First-principles data

[Boltzmann equation in r²SCAN+U] MgMnO3 ilmenite (remark: without scattering by spins): ratio of the best direction's lattice thermal conductivity to the worst's at 300 K by the Boltzmann equation in r2SCAN+U = 1.33, lattice thermal conductivity in its worst direction at 300 K by the Boltzmann equation in r2SCAN+U = 18.34 W/(m K), mean lattice thermal conductivity in r2SCAN+U at 300 K = 22.4 W/(m K)
[DFT-r2SCAN] tetragonal LiNi2Al [No. 139]: resistivity at 300 K of a square wire 8 nm wide in r2SCAN = 8.8 μΩ cm
[r²SCAN+U] monoclinic MgNiPdO4 [No. 10]: bulk modulus = 133 GPa
[DFT-r2SCAN] NdRhSn [P-62m]: Fermi velocity = 2.98 10⁵ m/s
[DFT-HSE06] monoclinic Tl2AgGa3Al4S12 [No. 4]: calculated band gap = 3.60 eV
[Boltzmann equation in r²SCAN+U] MnAl2O4 spinel, temperature: 300 (remark: without scattering by spins): mean lattice thermal conductivity at 300 K by the Boltzmann equation in r2SCAN+U = 18.82 W/(m K), lattice thermal conductivity in r2SCAN+U at 300 K in the worst direction = 18.8 W/(m K), ratio of the best direction's lattice thermal conductivity to the worst's at 300 K by the Boltzmann equation in r2SCAN+U = 1.00
[DFT-r2SCAN] rhombohedral LiTaWO6 [No. 146]: density = 7.46 g/cm³, energy above competing phases = 16 meV/atom, cohesive energy = 6.49 eV/atom
[phonons alone in r²SCAN, at 300 K] tetragonal HfZrN2 [No. 123]: mean free path of electrons at 300 K in r2SCAN = 4.6 nm
[r²SCAN+rVV10, from the optical spectrum] Sr3SbO [Pm-3m]: plasma energy of the free electrons = 3.57 eV
[r²SCAN+U] trigonal Ni3Pt3Rh4Ir2O18 [No. 143]: calculated band gap = 0.91 eV
[Boltzmann equation in r²SCAN] orthorhombic RbKHfTaON3 [No. 61], temperature: 300: mean lattice thermal conductivity at 300 K by the Boltzmann equation in r2SCAN = 0.96 W/(m K), mean width of the phonons, as a share of their frequency, in r2SCAN at 300 K = 4.9 %, share of the lattice thermal conductivity that is tunnelling between modes in r2SCAN at 300 K = 51 %
[DFT-r2SCAN] chalcopyrite BeSnAs2: lattice thermal conductivity along a at 300 K by the Boltzmann equation in r2SCAN = 26.68 W/(m K), lattice thermal conductivity along b at 300 K by the Boltzmann equation in r2SCAN = 26.68 W/(m K), lattice thermal conductivity along c at 300 K by the Boltzmann equation in r2SCAN = 24.04 W/(m K), free path beyond which half of the heat is carried at 300 K by the Boltzmann equation in r2SCAN = 235.9 nm, mean lattice thermal conductivity with one isotope of each element at 300 K by the Boltzmann equation in r2SCAN = 27.61 W/(m K), share of the heat-carrying phonons' scattering that is by four-phonon collisions at 300 K by the Boltzmann equation in r2SCAN = 7.6 %
[DFT-r2SCAN] InTe-I: calculated band gap = 0.19 eV [measured: band gap = 0.22 eV (polycrystal, optical absorption)]
[DFT-HSE06] AgCd2InS4 [Cm]: least vertical distance from the electrons' band to the next, near its edge, in HSE06, up to 5 eV = 1.31 eV
[r²SCAN+rVV10] monoclinic GeIr2S3(010) [No. 4]: surface energy = 1.43 J/m²
[r²SCAN, with independent particles] NbMoSi4 [P4/mmm]: film's extinction coefficient k at 365 nm = 2.39, film's refractive index n at 365 nm = 4.15
[Boltzmann transport at a constant relaxation time (r²SCAN's bands fitted to HSE06's, with spin-orbit coupling)] tetragonal Li4Ti4Ni5Ge5 [No. 82], temperature: 600, bands: hse06, doping: 21: Seebeck coefficient with 10²¹ electrons per cm³ at 600 K from the bands alone = -136 μV/K, conductivity mass with 10²¹ electrons per cm³ at 600 K = 1.64 mₑ, complexity factor with 10²¹ electrons per cm³ at 600 K = 2.1, peak power factor with electrons at 600 K for 10 fs = 32.4 μW/(cm K²), peak power factor with electrons at 600 K for 10 fs along the best axis = 56.6 μW/(cm K²), ratio of the best axis's peak power factor with electrons at 600 K to the worst axis's at that doping = 2.8
[DFT-r2SCAN] cubic Sc3SiO [No. 221]: net moment = 0.00 μB per atom
[DFT-r2SCAN] cubic HfVF6 [No. 225]: density = 4.26 g/cm³, energy above competing phases = -2 meV/atom, cohesive energy = 5.73 eV/atom
[DFT-r2SCAN] sodalite-type Ca4Al6O13: energy of formation = -3.28 eV per atom
[DFT-r2SCAN] monoclinic BaGeAs8O12F6(001) [No. 10]: surface energy = 0.01 J/m²
[DFT-r2SCAN] cubic V5Mn7Fe4 [No. 215]: density = 6.66 g/cm³, energy above competing phases = 100 meV/atom, cohesive energy = 4.09 eV/atom, states at Fermi level = 0.80 per eV per atom
[DFT-r2SCAN] tetragonal BePtS2 [No. 115], temperature: 300: lattice thermal conductivity in its best direction at 300 K by the Boltzmann equation in r2SCAN = 61.76 W/(m K), mean lattice thermal conductivity with one isotope of each element at 300 K by the Boltzmann equation in r2SCAN = 48.46 W/(m K), share of the heat-carrying phonons' scattering that is by four-phonon collisions at 300 K by the Boltzmann equation in r2SCAN = 4.9 %, free path beyond which half of the heat is carried at 300 K by the Boltzmann equation in r2SCAN = 136.8 nm, lattice thermal conductivity along a at 300 K by the Boltzmann equation in r2SCAN = 61.76 W/(m K), lattice thermal conductivity along b at 300 K by the Boltzmann equation in r2SCAN = 61.76 W/(m K)
[DFT-r2SCAN] Rb3Au3Zn4 [P-3m1]: energy of formation = -0.24 eV per atom